Simulation summary

r2SCAN meta-GGA run on Ca2LaN2 (space group C2/m) finished: volume = 22.3 Å3/atom
MACE-MPA-0 (machine-learned potential) run on Sn2Ge2SSe3 (space group R3m, No. 160), -1.5% uniaxial strain along [11-20] finished: volume = 25.2 Å3/atom
DFT (PBEsol) run on In6P3As2Sb (space group P-4m2) finished: volume = 27.7 Å3/atom
PET-MAD-S 1.6 (machine-learned potential) run on InAl5P4Bi2 (space group P3m1, No. 156) finished: volume = 24.6 Å3/atom
AM05 run on NbRhBi (space group F-43m, No. 216) (remark: doubtful) finished: volume = 20.4 Å3/atom
r2SCAN meta-GGA run on CoPdGe4 (space group R-3m, No. 166), -3% biaxial strain in the (0001) plane finished: volume = 16.1 Å3/atom
DFT (PBEsol) run on CsClF6 (space group R-3m, No. 166) (remark: doubtful: two programs disagree under PBEsol) finished: volume = 18.3 Å3/atom
SCAN+rVV10 run on W5Mo (space group P-3m1, No. 164) finished: volume = 15.6 Å3/atom
DFT (PBEsol) run on PbSiN2 (space group I-42d, No. 122) finished: volume = 13.5 Å3/atom
DFT (PBEsol) run on InAlSTe (space group Pm), -0.5% biaxial strain in the (001) plane finished: volume = 25.3 Å3/atom
r2SCAN+D3(BJ) run on Sn4TiS4Se6 (space group P3m1, No. 156), +0.75% biaxial strain in the (0001) plane finished: volume = 24.4 Å3/atom
DFT (PBEsol) run on Hf4SnPbAs6 (space group I-42m, No. 121) finished: volume = 20.0 Å3/atom
DFT-LDA run on 2H-tungsten(IV) selenide, at 1.5 GPa finished: volume = 18.9 Å3/atom [observed: WSe2 (P63/mmc) at ambient pressure: volume = 20.15 Å³/atom (diffraction)]
PET-OMAD-S (machine-learned potential) run on tetragonal silicon(IV) sulfide finished: volume = 21.8 Å3/atom [observed: volume = 21.34 Å³/atom (diffraction)]
PET-OMat-S (machine-learned potential) run on Co6ZnGaGe4 (space group P6/mmm) finished: volume = 14.0 Å3/atom
SG4 run on Nb4Pt (space group C2/m, No. 12) finished: volume = 16.8 Å3/atom
r2SCAN+rVV10 run on Hf3ZrZn2In2 (space group I4mm, No. 107) finished: volume = 19.4 Å3/atom
r2SCAN+D3(BJ)-ATM run on HfSnO4 (space group I41/amd) finished: volume = 12.9 Å3/atom
SevenNet-0 (machine-learned potential) run on BaCa4Mg (space group P4/mmm, No. 123) finished: volume = 42.2 Å3/atom
PET-OMAD-S (machine-learned potential) run on ScTaP2 (space group I4_1/amd, No. 141) finished: volume = 16.5 Å3/atom
DFT (PBEsol) run on TiCu (space group Pmma, No. 51) (remark: doubtful: it relaxed to a cell whose proportions differ from the given one's by over 8%) finished: volume = 13.7 Å3/atom [observed: TiCu (P4/mmm): volume = 14.08 Å³/atom (diffraction)]
r2SCAN+SOC run on Pt2B (space group P63/mmc), +0.75% biaxial strain in the (0001) plane finished: volume = 12.9 Å3/atom
optPBE-vdW run on Zr6WPt (space group I4/mmm, No. 139), at 1.5 GPa finished: volume = 20.7 Å3/atom
PET-OMat-S (machine-learned potential) run on Na2Be2PAs (space group P-6m2, No. 187) finished: volume = 18.2 Å3/atom
r2SCAN meta-GGA run on LuTi2Ga4 (space group I4/mmm, No. 139), +2.4% uniaxial strain along [001] finished: volume = 17.4 Å3/atom
r2SCAN meta-GGA run on CoRhPt4Al6 (space group I4/mmm, No. 139) finished: volume = 13.8 Å3/atom
r2SCAN+D4 run on copper(II) selenite (space group P-1, No. 2) (remark: not the ground state) finished: volume = 13.8 Å3/atom [observed: CuSeO3 (P21/c): volume = 13.36 Å³/atom (diffraction)]
HSE06 hybrid DFT run on BaYPd2P2 (space group P-3m1, No. 164) finished: volume = 21.3 Å3/atom
MACE-MPA-0 (machine-learned potential) run on Ag4SiGeS6 (space group Cm, No. 8) finished: volume = 22.3 Å3/atom
DFT-LDA run on K3BO3 (space group P6_3/m, No. 176) finished: volume = 21.8 Å3/atom
DFT (PBEsol) run on SrSn3Se4 (space group Pm-3m, No. 221) finished: volume = 27.2 Å3/atom
rSCAN run on TaMoAs2 (space group Imm2, No. 44) finished: volume = 16.7 Å3/atom